GGA-PBEsol run on Li₂In₃Ge₃ [Imm2] finished: atomic volume = 22.7 Å^3/atom
r2SCAN+rVV10 run on Rb2In2TeS3 [C2/c] finished: atomic volume = 32.2 Å^3/atom
r²SCAN run on Ba₃Hf₂TiS₉ [P6₃/mmc] finished: net magnetization = 0.00 Bohr magnetons per atom
r2SCAN+rVV10 run on SrSe₃ [P4̄2₁m] finished: rigidity modulus = 25 GPa, tensile modulus = 63 GPa
PBEsol, with HSE06's band energies run on BeAl2C2 [P-4m2], carriers: electrons finished: electron mobility along the highest-mobility axis (full matrix elements) = 780 cm2/V·s, electron mobility perpendicular to the c axis in a tetragonal, trigonal or hexagonal crystal = 500 cm2/V·s, mobility of electrons along the unique axis c of a uniaxial crystal = 780 cm2/V·s, electron mobility weighted by the density-of-states effective mass to the power 3/2 = 300 cm2/V·s, electron transport lifetime τ_tr = 120 fs, abs(S) at n_e = 10¹⁸ cm⁻³ (same model) = 380 μV/K
Boltzmann equation in PET-MAD, on a structure that the potential relaxed and DFT didn't run on K₃NiH₄F [P4/mbm], temperature: 300 finished: average fractional linewidth Γ/ω at room temperature from the phonon BTE with an ML potential = 11.10 %
r²SCAN run on BaBeTe₂ [C2/c] finished: net magnetization = 0.00 Bohr magnetons per atom
r²SCAN run on Sc₂ZrAs₂Se [Immm], spin-orbit: if heavy finished: 300 K resistivity of 8-nm-wide square nanowires from r2SCAN, corrected for spin-orbit interaction where applicable = 37.2 uOhm cm
GGA-PBEsol run on MgTa₇O₁₂ [R3] finished: ħω_p (minimum over directions) = 0.52 eV, max. eigenvalue of the ω_p tensor = 0.99 eV, plasma frequency for light polarized along a = 0.99 eV, plasma frequency for light polarized along b = 0.99 eV, ħω_p,c = 0.52 eV, √⟨v_F²⟩ = 0.85 10⁵ m/s
HSE run on Cs3NaAg2Si3Te9 [P213] finished: theoretical lowest direct bandgap = 2.30 eV
r²SCAN run on ZnAl2SnN4 [I-42m], (102) surface finished: VBM depth below vacuum = 5.08 eV
optB86b-vdW run on ordered Ge₀.₇₅Si₀.₂₅S₂ [P2₁/m] finished: atomic volume = 22.5 Å^3/atom
HSE run on BaAl₂O₄ [P6₃22] finished: theoretical lowest direct bandgap = 5.81 eV [measured: BaAl2O4 (P63): optical gap = 6.5 eV (roughly, at 10 K, by ultraviolet excitation spectroscopy, on a powder)]
r2SCAN+U run on GeO₂ [I4/m] finished: rigidity modulus = 61.6 GPa, tensile modulus = 162 GPa [measured: GeO2 (amorphous): Young's modulus = 43 GPa; GeO2 (amorphous, vitreous): shear modulus = 18.1 GPa (298 K)]
phonons alone in r2SCAN, at 300 K run on LiCuSb [P63mc] finished: mean free path of conduction electrons at room temperature with the r2SCAN meta-GGA = 6.0 nm
r²SCAN run on (010) NdNbO₄ surface [C2/c] finished: surface energy γ = 0.81 J m-2
HSE run on Al₂Ge₂O₇ [C2/c] finished: formation enthalpy = -2.36 eV/atom
r2SCAN+rVV10 run on CuN₃ [I4₁/amd] finished: theoretical lowest direct bandgap = 1.08 eV [measured: CuN3 (I41/a): band gap = 4.17 eV]
r²SCAN run on SrAgAl₃ [I4mm] finished: theoretical band gap E_g = 0.00 eV
DD-r2SCANH run on CaTiO₃ [Pbcm] finished: theoretical band gap E_g = 4.63 eV [measured: CaTiO3 (perovskite, Pnma): band gap = 3.56 eV]
an independent-particle absorption spectrum (r2SCAN, shifted to HSE06's gap) run on MgHgAuAlO₄ [P2/m] finished: theoretical offset of the absorption edge above E_g = 0.22 eV, refractive-index anisotropy at 589 nm = 0.517, real part of the complex refractive index at 589 nm = 2.85
r2SCAN+U run on MnSnSiO₆ [P312] finished: atomic volume = 9.6 Å^3/atom
r²SCAN run on CaSc₃CO₃ [I4₁32] finished: net magnetization = 0.00 Bohr magnetons per atom
r2SCAN, from the Fermi surface run on LaCu₂Ga₈ [I4/mmm] finished: ⟨ω_p⟩ = 5.05 eV
r²SCAN run on HoRuGe [Pnma] finished: spin polarization P of the electric current (P < 0 for minority spin) = 0.00 %, ħω_p (minimum over directions) = 2.18 eV, max. eigenvalue of the ω_p tensor = 3.75 eV, resistivity–MFP product = 16.9 10⁻¹⁶ Ω m², resistivity–mean free path product along the most favorable axis = 11.8 10⁻¹⁶ Ω m², ρλ figure of merit along the least favorable axis = 28.4 10⁻¹⁶ Ω m²
r²SCAN run on Fe₂Ni [P3̄m1] finished: calculated density = 8.23 g/cc, decomposition energy (negative if stable) = 81 meV atom⁻¹, cohesive energy of the solid = 4.66 eV/atom, electronic DOS g(E_F) = 0.98 per eV per atom
r2SCAN+U run on Rb₂Cu₂O₃ [Ima2] finished: atomic volume = 22.1 Å^3/atom
HSE run on ordered Ga₀.₇₅Al₀.₂₅P [I4̄2m] (remark: with a line 83% as strong at 357 cm⁻¹) finished: wavenumber of the most intense infrared band calculated with HSE06 = 431 cm-1
r2SCAN+rVV10 run on (105) KBe₄AlAsP₃ surface [Imm2] (remark: may be polar) finished: surface energy γ = 0.75 J m-2
r²SCAN run on Mg₅Ag₂P₄ [I4̄2m] finished: theoretical band gap E_g = 1.48 eV
r²SCAN run on Be₄B₆O₁₂S [P6₃mc] finished: maximum directional lattice thermal conductivity at room temperature from the Boltzmann transport equation with r2SCAN = 45.85 W/m·K
HSE run on HfW₂O₈ [C2/c] finished: theoretical lowest direct bandgap = 4.85 eV, calculated density = 7.71 g/cc, decomposition energy (negative if stable) = 28 meV atom⁻¹